Computed values

MoTa3V in C2/m was studied in r²SCAN, where its volume equals 16.8 A^3/atom.
Within r²SCAN, Rb2Cu3PdF12 in R-3m is found to have a volume of 15.4 A^3/atom.
PtRhZr in P63/mmc was studied in r²SCAN, where its volume equals 16.5 A^3/atom.
Co2O5Sr2 in C2 was studied in r2SCAN+U, where its volume equals 13.9 A^3/atom. Experiment gives Co2O5Sr2 (Ima2) a volume of 13.36 Å³/atom (diffraction).